- TlAgCd2S4 in Pmn2_1, #31: r2SCAN+rVV10 bulk modulus 59 GPa
- Cu2ZnSnSe4 in I-42m: DFT-HSE06 E_f -0.53 eV/atom [measured: Cu2ZnSnSe4 (I-4): formation enthalpy = -392 kJ/mol (calorimetry of direct synthesis from the elements)]
- Pb2Sc9N6S2 in P-3m1, #164: DFT-r2SCAN bulk modulus 118 GPa
- KNi2B2 in Cmcm, #63: DFT-r2SCAN volume 16.5 Å³ per atom